Simulation summary

[r2SCAN] Cu2CdHfS2Se2 (space group Fmm2): ρ = 5.872 g/cm^3, average nearest-neighbor distance = 2.385 Å, lattice parameter a = 8.063 Å, length of lattice vector b = 8.108 Å, c-axis length = 11.07 Å, average of the 4 shortest interatomic distances from the Hf site = 2.467 Å
[BEEF-vdW] ordered Cs0.2Rb0.2Li0.6Br (space group Cm): directionally averaged hole effective mass (harmonic mean) = 1.506 m₀
[PBEsol] TiNiGe (space group Pnma), +0.75% biaxial strain in the (001) plane: wavenumber of the lowest-lying optical phonon at the Brillouin zone centre (negative if imaginary) = 109.2 cm^-1
[HSE12s+SOC] Ti2NbSi2 (space group P4/mbm), ε_[110] = +3%, uniaxial: volume = 15.3 A^3/atom
[PET-OMat-S (machine-learned potential)] GaAlN2 (space group I-42d), -1.5% biaxial strain in the (001) plane: wavenumber of the lowest-lying optical phonon at the Brillouin zone centre (negative if imaginary) = 210.1 cm^-1, lattice thermal conductivity (κ_xx + κ_yy + κ_zz)/3 at 300 K = 90.35 W/(m·K), κ_ph(300 K) perpendicular to the c axis = 87.02 W/(m·K), lattice thermal conductivity in the c direction at 300 K = 97.00 W/(m·K), isotropic average of the lattice thermal conductivity tensor at 300 K in the absence of isotopic disorder = 95.14 W/(m·K)
[PBEsol] CsLiTeCl6 (space group P312), 6 GPa: calculated E_g (direct) = 2.261 eV
[PBEsol] Mg3PtPd2 (space group P4/mmm) (remark: doubtful): N(E) within ~0.2 eV of E_F = 0.219 states/eV per atom
[r2SCAN] YInO3 (space group Pna2_1) (remark: without LO-TO splitting): top zone-centre optical mode = 600 cm^-1 [measured: YInO3 (P63cm): highest zone-centre phonon 611 cm⁻¹ (powder, 295 K, Raman)]
[HSE06] Cs2SeSO5 (space group P1) (remark: without LO-TO splitting): top zone-centre optical mode = 1137 cm^-1
[r2SCAN] Be2ZnSSe2 (space group Cmc2_1): volume = 17.9 A^3/atom
[HSE06] ordered SrCaMgAs0.5P1.5 (space group Cm), +0.75% [001]/[010] shear strain: calculated bandgap = 1.75 eV
[MS2] Ge2Si (space group P-3m1), +1.5% biaxial strain in (0001), no Poisson relaxation: strain energy E_s = 6.117 meV/atom, mean in-plane stress σ_∥ (positive = tensile) = 3.022 GPa
[r2SCAN] Ga2Al4N3As3 (space group Cm), ε_[100] = -0.8%, uniaxial: N(E) within ~0.4 eV of E_F = 0.050 states/eV per atom
[r2SCAN] FeRh2In (space group P4/mmm), at 6 GPa: volume change = -2.967 %
[DSH+SOC] ordered CdSe0.25S0.75 (space group Amm2): calculated bandgap = 2.49 eV
[PET-OMAD-S (machine-learned potential)] GaBP2 (space group P3m1), ε_[1-100] = -1%, uniaxial: strain energy E_s = 0.766 meV/atom, applied uniaxial stress (σ > 0 for tension) = -1.583 GPa
[PBEsol+SOC] CdGa2O4 spinel: calculated E_g (direct) = 1.839 eV [measured: band gap 3.5 eV (powder, diffuse reflectance)]
[RPA@r2SCAN] Li2CaTiO4 (space group I-42m): E_f = -2.89 eV per atom
[r2SCAN] CaB2SiO6 (space group R-3), +2% biaxial strain in (11-20), no Poisson relaxation: average nearest-neighbor distance = 1.524 Å, d_min(Si–first shell) = 1.790 Å, maximum distance from Si to its first-shell neighbors = 1.818 Å
[r2SCAN] Mg3N2 (space group P6_3/mmc): volume = 12.5 A^3/atom
[MACE-MPA-0 (machine-learned potential)] Cu2ZnGa2Se5 (space group Cm): isotropic shear modulus μ (Hill approximation) = 25.26 GPa, VRH Young's modulus = 66.15 GPa, VRH Poisson's ratio = 0.309, aggregate compressional wave velocity V_P = 4.170 km s⁻¹, polycrystalline shear wave velocity = 2.190 km s⁻¹, θ_D from the mean sound velocity = 256.7 K
[PET-MAD-S 1.6 (machine-learned potential)] AgCu5 (space group P4/mmm), at 5 GPa (remark: without LO-TO splitting): top zone-centre optical mode = 257 cm^-1
[r2SCAN+D3(BJ)] ordered Ca2Mg0.5Cd0.5Pd2 (space group C2/m): N(E) within ~0.4 eV of E_F = 0.408 states/eV per atom, energy relative to the composition-weighted average of Ca2MgPd2 and Ca2CdPd2 in their Immm forms = 0.270 meV/atom
[PBEsol] Cu3SbTeS3 (space group R3m): E_f = -0.17 eV per atom
[r2SCAN] Ge (space group P43212), +1.5% biaxial strain in the (001) plane: strain energy E_s = 4.901 meV/atom, mean in-plane stress σ_∥ (positive = tensile) = 2.428 GPa
[PET-OMAD-S (machine-learned potential)] RuCu5 (space group R32): isotropic shear modulus μ (Hill approximation) = 58.34 GPa, VRH Young's modulus = 157.9 GPa, single-crystal elastic constant C11 = 276.3 GPa, single-crystal elastic constant C12 = 158.2 GPa, single-crystal elastic constant C13 = 113.2 GPa, single-crystal elastic constant C33 = 296.4 GPa
[r2SCAN] NaLiZnO2 (space group P3m1): volume = 10.7 A^3/atom
[SevenNet-l3i5 (machine-learned potential)] CaPbF6 (space group Fm-3m): volume = 20.7 A^3/atom
[LDA] LiLuNiSn (space group F-43m), +1% biaxial strain in the (001) plane (remark: without LO-TO splitting): top zone-centre optical mode = 387 cm^-1
[r2SCAN] ordered In0.5Al0.5P (space group R3m): wavenumber of the lowest-lying optical phonon at the Brillouin zone centre (negative if imaginary) = 49.19 cm^-1, one-third of the trace of the high-frequency dielectric tensor = 8.306, directionally averaged long-wavelength refractive index = 2.882 [measured: In0.5Al0.5P (alloy, F-43m): refractive index 2.9251 (film, at 1735.21 nm, spectroscopic ellipsometry at 1.735 µm)]
[rVV10] V2W2O11 (space group R-3m): volume = 14.3 A^3/atom
[r2SCAN+SOC] A15 Mo3Ge (space group Pm-3n): E_f = -0.16 eV per atom [measured: formation enthalpy -21 kJ/mol]